First-principles data

1. ScBiO3 (space group Cc): r2SCAN mean atomic volume 14 Å³/atom [expt.: ScBiO3 (C2): volume 13.73 Å³/atom (diffraction)]
2. Pt3Zn (space group I4/mmm), on the lattice of Ir3Zn: HSE06 calculated band-gap energy 0.0 eV
3. CsSrH2F (space group P4/mmm): r2SCAN+D3(BJ)-ATM softest optical mode frequency at q = 0 (negative if unstable) 47.49 cm^-1, one-third of the trace of the high-frequency dielectric tensor 2.759, directionally averaged long-wavelength refractive index 1.661, Δn (n<sub>e</sub> − n<sub>o</sub>) -0.011
4. SrNi2Si2 (space group I4/mmm): r2SCAN unit-cell parameter a 4.060 Å, unit-cell edge length c 10.17 Å, mass per unit volume 5.175 g/cc, average nearest-neighbor distance 2.478 Å, mean bond length at the Si site for 4-fold coordination 2.291 Å
5. AlPS2Se2 (space group C2): r2SCAN effective mass of electrons 0.73 m0
6. Ba3Ti2S6 (space group I4/mmm), +1% biaxial strain in the (001) plane: r2SCAN (remark: doubtful) mean atomic volume 26 Å³/atom
7. Ca6InGaO2 (space group Fm-3m): SOGGA11 enthalpy of formation -1.2 eV per atom
8. Cs<sub>2</sub>Ac<sub>2</sub>SeS<sub>3</sub> (space group Pm, no. 6): PET-OMat-S (machine-learned potential) bulk modulus K 31 GPa